- LaPd$_{2}$ZnGa (I$\bar{4}$m2): r2SCAN lanthanum electric field gradient (V$_{zz}$) 7.05 ×10²¹ V/m², η$_{Q}$(La) 0.00, magnitude of the La quadrupole coupling constant 35.1 MHz, highest La NQR frequency 7.53 MHz, palladium electric field gradient (V$_{zz}$) -5.06 ×10²¹ V/m², η$_{Q}$(Pd) 0.78
- Mn$_{2}$WO$_{5}$ (C2/c): r2SCAN+U dE_g/dP -33.4 meV/GPa, calculated derivative of the band gap with respect to ln V 4.91 eV, calculated volume deformation potential of the minimum direct band gap 4.91 eV, relative change in magnetic moment per unit volumetric strain, (dM/M)/(dV/V) 0.12, inverse volume compressibility 147 GPa
- DyHoO$_{2}$Te (P2$_{1}$/m): r2SCAN shifted to the HSE06 gap index of refraction for 589 nm light polarized perpendicular to the bc-plane 2.41, refractive index n along [010] at λ = 589 nm 2.48, index of refraction for c-polarized light (589 nm) 2.59
- ZnIrNbO$_{6}$ (P4$_{2}$nm): r2SCAN average net Bader charge per Zn atom 1.43 e, average net Bader charge per Ir atom 2.13 e, average net Bader charge per Nb atom 2.88 e, average net Bader charge per O atom -1.07 e
- FeNi12Pt3 (P4/mmm): r2SCAN mean atomic volume 11.6 Å3/atom
- CoIr (P4/mmm): r2SCAN D(E$_{F}$) 0.96 per eV per atom
- Rb3Hg2ZnF9 (P-3m1): r2SCAN m$_{h}$* (ab plane) 1.0 mₑ, effective hole mass along the crystallographic c axis 1.0 mₑ
- C$_{5}$H$_{10}$BrN$_{3}$O (P$\bar{1}$): r2SCAN+rVV10 shifted to the HSE06 gap direct absorption onset at α = 1 μm⁻¹ 3.48 eV, calculated absorption onset relative to the band gap 0.01 eV, direct absorption onset at α = 10 μm⁻¹ 3.61 eV, absorption coefficient at 589 nm from direct transitions 0.00 per μm, ideal solar cell efficiency η (thickness L = 0.5 μm, direct absorption) 1.3 %
- type-I clathrate Sr$_{4}$Si$_{23}$: r2SCAN shear elastic modulus 48.6 GPa, elastic modulus 122 GPa, Poisson ratio (ν) 0.26, ρ 3.07 g cm⁻³, inverse volume compressibility 85.2 GPa, universal elastic anisotropy index 0.00
- C$_{16}$H$_{4}$N$_{2}$S$_{2}$F$_{6}$ (P$\bar{1}$): r2SCAN+rVV10 E$_{form}$ -0.33 eV/atom
- Sc2Ag3Ga2 (Cmmm): r2SCAN nearest-neighbour spacing d(Ga–Ga) 2.50 angstrom, d$_{NN}$(Ag–Ga) 2.67 angstrom, nearest-neighbour spacing d(Ag–Ag) 2.72 angstrom, d$_{NN}$(Sc–Ga) 2.82 angstrom
- Na$_{2}$PbInBr$_{5}$ (Cmc2$_{1}$): r2SCAN+rVV10 mean Na Bader volume 10.2 Å^3, mean Pb Bader volume 24.7 Å^3, mean In Bader volume 36.5 Å^3, mean Br Bader volume 41.9 Å^3
- CdCoIO6 (P312): r2SCAN mean atomic volume 11.7 Å3/atom
- Nd$_{4}$S$_{3}$Br$_{6}$ (C2/c): r2SCAN+rVV10 valence-band separation E$_{v1}$ − E$_{v2}$ 0.00 eV
- Cu$_{3}$Ag$_{7}$ (Cm): r2SCAN average net Bader charge per Cu atom 0.07 e, average net Bader charge per Ag atom -0.03 e
- LiAgCuBr4 (Imma): r2SCAN+rVV10 d$_{NN}$(Cu–Br) 2.41 angstrom, d$_{NN}$(Li–Br) 2.61 angstrom, d$_{NN}$(Ag–Br) 2.64 angstrom
- C8H24FeN2Se10Sn4 (I-4): r2SCAN+rVV10 E$_{form}$ -0.24 eV/atom
- Ca$_{3}$Gd$_{2}$Sb$_{3}$O$_{14}$ (C2/m): r2SCAN magnitude of the Gd spin magnetic moment with spin-orbit coupling 6.77 Bohr magnetons, net spin moment μ$_{S}$ from a spin-orbit calculation 12.95 μB per formula unit
- La$_{2}$YSe$_{4}$ (Cmcm): r2SCAN+rVV10 resistivity × MFP, worst axis 147 ×10⁻¹⁶ Ω m²
- Na$_{2}$BSO$_{4}$F$_{3}$ (P$\bar{1}$): r2SCAN E$_{form}$ -2.43 eV/atom
- La$_{4}$Ni$_{5}$Cu$_{2}$ (P2/m): r2SCAN (remark: metallic, and in good metals electrons carry most of the heat) κ$_{e}$ (Wiedemann–Franz, 300 K) 15 W/m-K, Pugh's ductility index (B/G) 3.18, longitudinal acoustic velocity 3.67 km/s, transverse acoustic velocity 1.73 km/s, average sound speed v$_{avg}$ 1.95 km/s, Debye temperature 214 K, κ$_{min}$ 0.54 W/m-K
- AlV$_{2}$O$_{4}$ (I4$_{1}$/amd): r2SCAN Néel temperature 625 K, T$_{MF}$ 989 K, asymptotic Curie temperature -618 K, magnon band width 279 meV, largest spin-wave velocity 60 km/s, lowest magnon propagation speed 43 km/s
- CoPt$_{3}$ (Pmm2): r2SCAN magnetic moment 0.80 μB per atom; vs measured: Co0.25Pt0.75 (Pm-3m): saturation moment per atom = 0.61 μB
- YCr2S4 (Imma): r2SCAN d$_{NN}$(Cr–S) 2.41 angstrom, d$_{NN}$(Y–S) 2.68 angstrom
- CoNi$_{3}$ (Pmm2): r2SCAN mean atomic volume 10.6 Å3/atom
- NbRh$_{3}$In$_{2}$ (P4/mmm): r2SCAN ε$_{2}$^inter(3 eV) 13, ε$_{2}$^inter(5 eV) 10
- Ca$_{2}$NF (R$\bar{3}$m): r2SCAN calculated smallest valence-to-conduction band separation at the same k-point 2.47 eV
- Hf3NbFe4 (P4/mmm): r2SCAN stiffness coefficient c$_{11}$ 311 GPa, stiffness coefficient c$_{12}$ 87.3 GPa, stiffness coefficient c$_{13}$ 93.2 GPa, stiffness coefficient c$_{33}$ 295 GPa, stiffness coefficient c$_{44}$ 56.7 GPa, stiffness coefficient c$_{66}$ 59.9 GPa
- YAu$_{2}$Ga$_{2}$ (P4/nmm): r2SCAN width of the photon-energy range with hyperbolic dispersion 0.00 eV, mean interband ε″ (800–2500 nm) 27
- BaPdAl$_{9}$ (P6$_{3}$/mmc): r2SCAN shear elastic modulus 38.5 GPa, elastic modulus 98.7 GPa, Poisson ratio (ν) 0.28, ρ 3.83 g cm⁻³, inverse volume compressibility 72.8 GPa, universal elastic anisotropy index 0.43
- Tl$_{2}$MoSCl$_{5}$ (I4mm): r2SCAN+U+rVV10 shifted to the HSE06 gap real part of the refractive index at 589 nm with the electric field perpendicular to c 2.41, index of refraction for c-polarized light (589 nm) 3.06
- Ni9RuGa2 (P4/mmm): r2SCAN K$_{0}$ 205 GPa